How well do first-principles methods describe RbZn4(BO3)3 (P2/c)?

Volume. Calculations give 12.78 Å³/atom with r²SCAN. Experiment gives 12.80 Å³/atom (diffraction).